Formula, Symmetry, System, Functional, Remark, Result, experiment
collapsed tetragonal Ca122, -, -1.6% biaxial strain in the (110) plane, PBEsol, -, lattice parameter a 3.923 angstrom; c 10.03 angstrom; density ρ 6.492 g/cm³; mean distance to the closest neighbouring atom 2.430 angstrom; shortest bond length from As to its first coordination sphere 2.274 angstrom; first-shell As bond distance (max.) 2.274 angstrom, "unstrained CaFe2As2 (tetragonal ThCr2Si2-type, I4/mmm): a = 3.874, c = 11.664 Å (300 K, diffraction)"
NbWS2Se2, #156, -, GFN1-xTB (tight binding), without LO-TO splitting, maximum zone-center phonon frequency (no LO-TO splitting) 402 cm⁻¹, -
double perovskite Cs2CuBiCl6, #225, -, PBEsol, -, softest optical mode frequency at q = 0 (negative if unstable) 44.32 cm⁻¹, -
alpha-sodium disulfide, #189, +2% uniaxial strain along [11-20], PET-MAD-S 1.6 (machine-learned potential), -, total energy per atom referenced to zero strain 1.252 meV atom⁻¹; uniaxial stress σ (positive in tension) 0.916 GPa, -